First-principles data

SrHgSe₂ (Pmc2₁, orthorhombic) was studied in a Pourbaix diagram (r2SCAN+rVV10, with tabulated energies of ions and oxides), where its maximum fraction of atoms other than O and H dissolved or released as gas at pH 7 between −0.7 and 0.7 V equals 75 %, its PBR based on oxygen-containing solid products at the largest decomposition driving force (pH 7, −0.7 to 0.7 V) equals 0.0 and its max. ΔG_pbx (pH 7, −0.7 to 0.7 V) equals 0.67 eV per atom.
Bi2Th3O7Se2 (R-3m) was studied in a Pourbaix diagram (r2SCAN+rVV10, with tabulated energies of ions and oxides), where its maximum fraction of atoms other than O and H dissolved or released as gas at pH 7 between −0.7 and 0.7 V equals 29 %, its PBR based on oxygen-containing solid products at the largest decomposition driving force (pH 7, −0.7 to 0.7 V) equals 0.5 and its max. ΔG_pbx (pH 7, −0.7 to 0.7 V) equals 0.36 eV per atom.
BaAu2SnS4 (C2221) was studied in a Pourbaix diagram (r2SCAN+rVV10, with tabulated energies of ions and oxides), where its maximum fraction of atoms other than O and H dissolved or released as gas at pH 7 between −0.7 and 0.7 V equals 75 %, its PBR based on oxygen-containing solid products at the largest decomposition driving force (pH 7, −0.7 to 0.7 V) equals 0.2 and its max. ΔG_pbx (pH 7, −0.7 to 0.7 V) equals 2.06 eV per atom.
Bi₄Pt₃Se₃ (P31m, trigonal) was studied in a Pourbaix diagram (r2SCAN+rVV10, with tabulated energies of ions and oxides), where its maximum fraction of atoms other than O and H dissolved or released as gas at pH 7 between −0.7 and 0.7 V equals 30 %, its PBR based on oxygen-containing solid products at the largest decomposition driving force (pH 7, −0.7 to 0.7 V) equals 0.0 and its max. ΔG_pbx (pH 7, −0.7 to 0.7 V) equals 0.64 eV per atom.
CsHgSbSe3 (Cmcm) was studied in a Pourbaix diagram (r2SCAN, with tabulated energies of ions and oxides), where its maximum fraction of atoms other than O and H dissolved or released as gas at pH 7 between −0.7 and 0.7 V equals 83 %, its PBR based on oxygen-containing solid products at the largest decomposition driving force (pH 7, −0.7 to 0.7 V) equals 0.0 and its max. ΔG_pbx (pH 7, −0.7 to 0.7 V) equals 0.77 eV per atom.
Within a Pourbaix diagram (r2SCAN+rVV10, with tabulated energies of ions and oxides), BiSe (I-4, tetragonal) is found to have a maximum fraction of atoms other than O and H dissolved or released as gas at pH 7 between −0.7 and 0.7 V of 50 %, a PBR based on oxygen-containing solid products at the largest decomposition driving force (pH 7, −0.7 to 0.7 V) of 0.0 and a max. ΔG_pbx (pH 7, −0.7 to 0.7 V) of 0.89 eV per atom.
La3Pt3Bi4 (I-43d) was studied in a Pourbaix diagram (r2SCAN+rVV10, with tabulated energies of ions and oxides), where its maximum fraction of atoms other than O and H dissolved or released as gas at pH 7 between −0.7 and 0.7 V equals 70 %, its PBR based on oxygen-containing solid products at the largest decomposition driving force (pH 7, −0.7 to 0.7 V) equals 0.0 and its max. ΔG_pbx (pH 7, −0.7 to 0.7 V) equals 1.86 eV per atom.
Be₄Te₃Se (P-4m2, tetragonal) was studied in a Pourbaix diagram (r2SCAN, with tabulated energies of ions and oxides), where its maximum fraction of atoms other than O and H dissolved or released as gas at pH 7 between −0.7 and 0.7 V equals 50 %, its PBR based on oxygen-containing solid products at the largest decomposition driving force (pH 7, −0.7 to 0.7 V) equals 0.3 and its max. ΔG_pbx (pH 7, −0.7 to 0.7 V) equals 2.20 eV per atom.
Within a Pourbaix diagram (r2SCAN, with tabulated energies of ions and oxides), RbBiSe₂ (R-3m, rhombohedral) is found to have a maximum fraction of atoms other than O and H dissolved or released as gas at pH 7 between −0.7 and 0.7 V of 75 %, a PBR based on oxygen-containing solid products at the largest decomposition driving force (pH 7, −0.7 to 0.7 V) of 0.0 and a max. ΔG_pbx (pH 7, −0.7 to 0.7 V) of 0.62 eV per atom.
Within a Pourbaix diagram (r2SCAN+rVV10, with tabulated energies of ions and oxides), beta-KBiSe₂ is found to have a maximum fraction of atoms other than O and H dissolved or released as gas at pH 7 between −0.7 and 0.7 V of 75 %, a PBR based on oxygen-containing solid products at the largest decomposition driving force (pH 7, −0.7 to 0.7 V) of 0.0 and a max. ΔG_pbx (pH 7, −0.7 to 0.7 V) of 0.62 eV per atom.
Within a Pourbaix diagram (r2SCAN+rVV10, with tabulated energies of ions and oxides), Bi₄OSe₂ (R-3m, rhombohedral) is found to have a maximum fraction of atoms other than O and H dissolved or released as gas at pH 7 between −0.7 and 0.7 V of 67 %, a PBR based on oxygen-containing solid products at the largest decomposition driving force (pH 7, −0.7 to 0.7 V) of 0.0 and a max. ΔG_pbx (pH 7, −0.7 to 0.7 V) of 0.84 eV per atom.
YCuOSe (R-3m, rhombohedral) was studied in a Pourbaix diagram (r2SCAN+rVV10, with tabulated energies of ions and oxides), where its maximum fraction of atoms other than O and H dissolved or released as gas at pH 7 between −0.7 and 0.7 V equals 67 %, its PBR based on oxygen-containing solid products at the largest decomposition driving force (pH 7, −0.7 to 0.7 V) equals 0.3 and its max. ΔG_pbx (pH 7, −0.7 to 0.7 V) equals 0.39 eV per atom.
Bi₄Te₃Se₃ (R3m, rhombohedral) was studied in a Pourbaix diagram (r2SCAN+rVV10, with tabulated energies of ions and oxides), where its maximum fraction of atoms other than O and H dissolved or released as gas at pH 7 between −0.7 and 0.7 V equals 60 %, its PBR based on oxygen-containing solid products at the largest decomposition driving force (pH 7, −0.7 to 0.7 V) equals 0.7 and its max. ΔG_pbx (pH 7, −0.7 to 0.7 V) equals 0.71 eV per atom.
LaAgOSe (P4/nmm, tetragonal) was studied in a Pourbaix diagram (r2SCAN, with tabulated energies of ions and oxides), where its maximum fraction of atoms other than O and H dissolved or released as gas at pH 7 between −0.7 and 0.7 V equals 67 %, its PBR based on oxygen-containing solid products at the largest decomposition driving force (pH 7, −0.7 to 0.7 V) equals 0.0 and its max. ΔG_pbx (pH 7, −0.7 to 0.7 V) equals 0.35 eV per atom.
Within a Pourbaix diagram (r2SCAN+rVV10, with tabulated energies of ions and oxides), BaHgSe₂ (Amm2, orthorhombic) is found to have a maximum fraction of atoms other than O and H dissolved or released as gas at pH 7 between −0.7 and 0.7 V of 75 %, a PBR based on oxygen-containing solid products at the largest decomposition driving force (pH 7, −0.7 to 0.7 V) of 0.0 and a max. ΔG_pbx (pH 7, −0.7 to 0.7 V) of 0.61 eV per atom.